Computed values

We ran HSE06 hybrid DFT on a (0 0 1) slab of SnF$_3$ (Fm$\bar{3}$m, no. 225) (t$_{film}$ = 8.7 Å) and found that its calculated lowest direct bandgap is 5.428 eV.
Experimentally, ZnIn2Se4 (alloy, I-42m) has a smallest direct gap of 1.82 eV. When zinc indium selenide (ZnIn$_2$Se$_4$) (P3m1, no. 156) is calculated with sX-LDA, the calculated lowest direct bandgap is 0.537 eV.
We ran DFT (PBEsol) on the (010) surface of LaCO (C2/m) (4.0 Å film) and found that its calculated lowest direct bandgap is 3.585 eV.
When a (1 1 0) slab of Ag$_2$CdGeSe$_2$Te$_2$ (Fmm2, no. 42) (t$_{film}$ = 6.1 Å) is calculated with HISS+SOC, the calculated lowest direct bandgap is 1.965 eV.
When a (11$\bar{2}$0) slab of Mg$_2$Zn$_3$STe$_4$ (R3m, no. 160) (t$_{film}$ = 8.6 Å) is calculated with HSEsol, the calculated lowest direct bandgap is 2.796 eV.
When a (0 1 0) slab of Cs$_2$AgCl$_7$ (I4/mmm, no. 139) (t$_{film}$ = 3.8 Å) is calculated with HSE06 hybrid DFT, the calculated lowest direct bandgap is 1.555 eV.
We ran DFT (PBEsol) on ScAlTa$_2$O$_8$ (Cmmm, no. 65) and found that its calculated lowest direct bandgap is 2.341 eV.
We ran HSE12s on Rb2NaRhBr6 (P-3m1) and found that its calculated lowest direct bandgap is 3.449 eV.
When BaSnNb$_2$O$_8$ (C2/m, no. 12) is calculated with HSE03, the calculated lowest direct bandgap is 5.844 eV.
We ran HSE03 on NaAcPo$_2$ (R$\bar{3}$m, no. 166) and found that its calculated lowest direct bandgap is 2.154 eV.
When a slab model of the (10$\bar{1}$0) surface of dirubidium oxide (Rb$_2$O) (around 14 angstroms thick, outermost rubidium swapped out for potassium) is calculated with HSE06 hybrid DFT, the calculated lowest direct bandgap is 1.006 eV.
When a (1 1 0) slab of Ga$_2$GeTe (I$\bar{4}$2d, no. 122) (t$_{film}$ = 8.4 Å) is calculated with HISS, the calculated lowest direct bandgap is 1.759 eV.
When a 2D sheet of AgNCO (P2$_1$/m, no. 11) (3-layer stack) is calculated with HISS, the calculated lowest direct bandgap is 5.134 eV and the harmonic mean of the directional hole effective masses is 1.276 m_0.
When the (010) surface of Ga3Al2NP4 (Cm) (7.5 Å film) is calculated with r2SCAN meta-GGA, the calculated lowest direct bandgap is 1.909 eV.
We ran HSE06 hybrid DFT on a (10$\bar{1}$0) slab of SrThCl$_6$ (R$\bar{3}$, no. 148) (t$_{film}$ = 9.8 Å) and found that its calculated lowest direct bandgap is 4.268 eV.
When a (1 0 0) slab of K$_3$OBr (P4/mbm, no. 127) (t$_{film}$ = 10.9 Å) is calculated with HISS, the calculated lowest direct bandgap is 2.026 eV.
We ran HISS on a (0 1 0) slab of RhAsS (Pca2$_1$, no. 29) (t$_{film}$ = 17.3 Å) and found that its calculated lowest direct bandgap is 1.112 eV.
When a (1 1 0) slab of ordered HgS$_{0.5}$Te$_{0.5}$ (I$\bar{4}$2d, no. 122) (t$_{film}$ = 6.6 Å) is calculated with HSE06 hybrid DFT, the calculated lowest direct bandgap is 1.521 eV.
When a (1 1 0) slab of KAuC$_2$ (P4/mmm, no. 123) (t$_{film}$ = 14.9 Å) is calculated with HSE06 hybrid DFT, the calculated lowest direct bandgap is 2.835 eV.
We ran HSE06 hybrid DFT on a slab model of the (100) surface of K$_2$CaBr$_4$ (ca. 12 Å thick, in the ordered crystal's own setting, outermost Br sites occupied by I) and found that its calculated lowest direct bandgap is 4.987 eV.
We ran HSE06 hybrid DFT on BaPb$_2$F$_5$I (P4/nmm, no. 129) and found that its calculated lowest direct bandgap is 4.158 eV.
In experiments on bulk BaSe3 (P-421m), the smallest direct gap is 1.7 eV (powder, optical absorption edge). We ran DFT (PBEsol) on a (0 0 1) slab of barium triselenide (BaSe$_3$) (Cmcm, no. 63) (t$_{film}$ = 14.6 Å) and found that its calculated lowest direct bandgap is 0.430 eV.
As measured, Ba3GeO (Pnma) has an optical gap of 0.58 eV (at an unstated temperature, by diffuse reflectance, on a polycrystal). When a (1 0 0) slab of Ba$_3$GeO (Pnma, no. 62) (t$_{film}$ = 11.3 Å) is calculated with HSE06 hybrid DFT, the calculated lowest direct bandgap is 0.213 eV.
When a (0 0 1) slab of KHgS (C2/m, no. 12) (t$_{film}$ = 21.3 Å) is calculated with PBE0@PBE, the calculated lowest direct bandgap is 2.539 eV.
When the (11-20) surface of Y5CN4 (R-3m) (6.9 Å film) is calculated with HSE06 hybrid DFT (remark: doubtful), the calculated lowest direct bandgap is 0.480 eV.
We ran r2SCAN meta-GGA on a (11$\bar{2}$0) slab of Ti$_2$Ru$_3$Sb$_2$ (R3m, no. 160) (t$_{film}$ = 4.4 Å) and found that its calculated lowest direct bandgap is 0.359 eV.
We ran sX-LDA on the (110) surface of Al2SbBi (I-42d) (13.3 Å film) and found that its calculated lowest direct bandgap is 1.229 eV.
We ran HISS on the (100) surface of Ba2SnBi2 (Cmc21) (9.4 Å film) and found that its calculated lowest direct bandgap is 0.890 eV.
When a (11$\bar{2}$0) slab of Ti$_3$Pt$_2$NiSi$_3$ (P3m1, no. 156) (t$_{film}$ = 4.1 Å) is calculated with HSE06 hybrid DFT, the calculated lowest direct bandgap is 0.432 eV.
We ran HISS on HfZr$_2$TiS$_8$ (Pm, no. 6) and found that its calculated lowest direct bandgap is 1.988 eV and its harmonic mean of the directional hole effective masses is 0.465 m_0.
When a 2D sheet of YSI (Pmmn, no. 59) (1-layer) is calculated with rVV10, the calculated lowest direct bandgap is 2.684 eV.
We ran MS1 on a (1 1 0) slab of ordered Si$_{0.5}$Sn$_{0.5}$ (P4$_3$22, no. 95) (8.5 Å thick hydrogen-passivated film) and found that its calculated lowest direct bandgap is 1.269 eV.